DFT results

Calculations on Hf4WSi5 (hafnium tungsten silicide) (R-3m) (3 GPa) with PW91 yield an atomic volume of 18 Å³ per atom. With WC, we obtain for CuInOTe (Pmm2) a calculated energy band gap of 0.0 eV. Calculations on SnTaTe4 (P-6m2) with PET-MAD-S 1.6 (machine-learned potential) (remark: doubtful: it includes the strain energy of another functional's geometry) yield an E_f of -0.1 eV/atom. With PBEsol, we obtain for L21 AlFe2V an atomic volume of 11 Å³ per atom. With PBEsol, we obtain for NbHfCaLiO6 (F-43m) a calculated energy band gap of 2.5 eV. With PET-OMat-S (machine-learned potential), we obtain for SrMgAgN (F-43m) a minimum optical phonon frequency ω_min at the Γ point (imaginary modes negative) of -166.2 cm-1. Experiment gives InBi (P4/nmm) a volume of 29.88 Å³/atom (diffraction). With RPBE, we obtain for InBi (indium bismuthide) (Fm-3m) an atomic volume of 33 Å³ per atom. Calculations on a two-dimensional structure of GaS (gallium(II) sulfide) (uniaxial ΔL/L_0 = +0.5% along the in-plane direction orthogonal to a shortest lattice vector) with PBE yield an average nearest-neighbor distance ⟨d_NN⟩ of 2.372 Å, a geometric thickness (center to center of the outermost atoms) of 4.664 Å, a shortest center-to-vertex distance in the Ga coordination polyhedron of 2.372 Å, a maximum first-shell bond length around gallium of 2.479 Å and a resulting in-plane strain in the transverse direction of -0.129 %. When unstrained GeO2 (P42/mnm) is measured, the static permittivity is 14.5 (single crystal, in the basal plane, infrared reflectance). Calculations on quartz-type germanium dioxide ((0001)-plane biaxial strain: +3%) with PBEsol yield a static dielectric constant κ of 6. Calculations on a two-dimensional structure of VHfS3Se with rev-vdW-DF2 yield a net magnetic moment μ of 0.1 Bohr magnetons per atom. With PBEsol, we obtain for Ba2ZrSnO6 (P4/mmm) (+3.6% biaxial strain in the (110) plane) a lattice strain perpendicular to the (110) planes of -1.839 %. With PW91, we obtain for SnTiPbSrO6 (Pmmm) an average electron effective mass of 0.39 m_0. Calculations on B2NP (P-6m2) (at 1 GPa) with GFN1-xTB (tight binding) (remark: doubtful: it relaxed to a cell whose proportions differ from the given one's by over 8%) yield an atomic volume of 12 Å³ per atom. With HSE06@PBE, we obtain for CsSbP2O8 (P-3) (uniaxial strain ε = -1.6% along [0001]) a calculated energy band gap of 5.0 eV. Calculations on ordered Ge1.5Si1.5N4 (P-6) (uniaxial strain ε = +0.5% along [0001]) with PBEsol yield an atomic volume of 11 Å³ per atom. With r²SCAN+rVV10, we obtain for ZnPbSiSe4 (I-4) a hole effective mass (harmonic mean over directions) of 0.736 m_0. In experiments on RuNb (Pm-3m), the volume is 16.14 Å³/atom (diffraction). With PBE, we obtain for CsCl-type RuNb an atomic volume of 16 Å³ per atom. Calculations on Li2BiNbO6 (R3) (-2% biaxial strain in the (10-10) plane) with PBE yield a calculated minimum vertical band gap of 1.575 eV. With PBE, we obtain for ZrTaNbN3 (zirconium tantalum niobium nitride) (Imm2) (uniaxial strain ε = +1% along [100]) a lattice parameter along the a axis of 3.174 Å, a unit-cell edge length b of 4.470 Å, a cell length c of 9.531 Å, a ρ of 9.997 g cm⁻³, an average nearest-neighbor distance ⟨d_NN⟩ of 2.215 Å and a shortest center-to-vertex distance in the Nb coordination polyhedron of 2.235 Å. Measurements on SiC (P63mc) find an electron mass of 0.36 m_e (4H, 300 K). With PBEsol, we obtain for 4H-SiC (P63mc) an average electron effective mass of 0.35 m_0. Calculations on HgLiTe (mercury lithium telluride) (Pnma) with PET-OMat-S (machine-learned potential) yield a minimum optical phonon frequency ω_min at the Γ point (imaginary modes negative) of 21.27 cm-1. Calculations on AgNiPbO4 (silver nickel lead oxide) (Imma) with PBE+U yield an atomic volume of 13 Å³ per atom. With PBE, we obtain for Li2PdH4 (lithium palladium hydride) (I4/mmm) ((001)-plane biaxial strain: +1.5%) a calculated energy band gap of 1.4 eV. With PET-MAD-S 1.6 (machine-learned potential), we obtain for Zn5HgSeTe5 (P3m1) an E_f of -0.5 eV/atom. With PBE, we obtain for YLaBr3Cl3 (P-6) ((0001)-plane biaxial strain: +1.5%) an E(ε) − E(0) of 0.447 meV/atom and a direction-averaged in-plane stress σ_ip (positive for tension) of 0.220 GPa. Calculations on SrAsFeMnO6 (R3) with PBE yield an atomic volume of 12 Å³ per atom. With GW (G₀W₀@LDA), we obtain for ordered Sn0.5Ge0.5O2 (Cmmm) a calculated minimum vertical band gap of 2.296 eV. With LDA, we obtain for InBa2SbSe5 (Cmc21) (remark: doubtful: it includes the strain energy of another functional's geometry) an E_f of -1.2 eV/atom. Calculations on PtNi3Ge2Si2 (Pm) with SevenNet-l3i5 (machine-learned potential) yield an atomic volume of 14 Å³ per atom. With PBE, we obtain for BaZrO2 (R3m) (-3% uniaxial strain along [0001]) a mean ε_trans of 0.445 %. Measurements on CrN (Fm-3m) find a formation enthalpy of -117 kJ/mol (298 K, Kubaschewski thermochemical tables). Calculations on CrN (P63mc) with PBEsol yield an E_f of -0.7 eV/atom. With PET-OMAD-S (machine-learned potential), we obtain for CaPd2Ge2 (calcium palladium germanide) (I4/mmm) an atomic volume of 18 Å³ per atom.